First-principles data

NaCl-type lanthanum monoselenide; BLYP; unit cell dimension a: 6.225 Å [expt.: a = 6.067 Å (NaCl type (B1), powder, synchrotron x-ray diffraction)]
half-Heusler MnIrSn; hybrid DFT (HSE06); unit cell dimension a: 6.170 Å [expt.: a = 6.182 Å (diffraction)]
rock-salt indium monotelluride; r²SCAN0; unit cell dimension a: 6.201 Å [expt.: a = 6.177 Å (298 K)]
Fe2BP3O12 in P63/m; DFT (PBE); unit cell dimension a: 8.150 Å; c-axis lattice parameter: 7.534 Å [expt.: a = 8.035, c = 7.416 Å (hexagonal, single crystal)]
orthorhombic Ag2PdO2 in Immm, orthorhombic; PBE+D3; unit cell dimension a: 2.997 Å; b: 4.557 Å; c-axis lattice parameter: 9.947 Å [expt.: a = 3.008, b = 4.555, c = 9.898 Å (diffraction, on the paper's own axes)]
B2 PdAl; BEEF-vdW; unit cell dimension a: 3.088 Å [expt.: a = 3.036 Å (CsCl type, high-temperature phase)]
rhombohedral arsenic triiodide in R-3, rhombohedral; MS2; unit cell dimension a: 7.324 Å; c-axis lattice parameter: 21.519 Å [expt.: a = 7.248, c = 21.548 Å (rhombohedral)]
orthorhombic barium zinc oxysulfide in Cmcm, orthorhombic; optB86b-vdW; unit cell dimension a: 3.941 Å; b: 12.853 Å; c-axis lattice parameter: 6.091 Å [expt.: a = 3.962, b = 12.854, c = 6.117 Å (240 K, diffraction, on the paper's own axes)]
Ag7PbP3S12 in P21/c; rev-vdW-DF2; unit cell dimension a: 10.832 Å; b: 9.804 Å; c-axis lattice parameter: 21.253 Å; β: 118.98 deg
CdI2-type MgI2 in P-3m1; DFT (r2SCAN); unit cell dimension a: 4.187 Å; c-axis lattice parameter: 7.176 Å [expt.: a = 4.14 Å (CdI2 type)]
cubic CeIn3 in Pm-3m, cubic; DFT (PBEsol); unit cell dimension a: 4.624 Å [expt.: a = 4.689 Å (powder, graphical extrapolation to 293 K, X-ray diffraction)]
DyCuGe in P63mc; r²SCANh; unit cell dimension a: 4.216 Å; c-axis lattice parameter: 7.284 Å [expt.: a = 4.231, c = 7.179 Å (polycrystal, 300 K, powder XRD)]
zircon-type dysprosium vanadate; DFT (r2SCAN); unit cell dimension a: 7.121 Å; c-axis lattice parameter: 6.269 Å [expt.: a = 7.143, c = 6.313 Å (diffraction)]
defect chalcopyrite mercury thiogallate; HSE06+D3; unit cell dimension a: 5.479 Å; c-axis lattice parameter: 10.162 Å [expt.: a = 5.507, c = 10.23 Å (defect chalcopyrite, 298 K)]
tetragonal tin monoxide; HSEsol; unit cell dimension a: 3.764 Å; c-axis lattice parameter: 4.810 Å [expt.: a = 3.802, c = 4.836 Å (tetragonal)]
orthorhombic GdPt in Pnma, orthorhombic; DFT (r2SCAN); unit cell dimension a: 7.174 Å; b: 4.492 Å; c-axis lattice parameter: 5.612 Å [expt.: a = 7.088, b = 4.499, c = 5.591 Å (polycrystal, diffraction, on the paper's own axes)]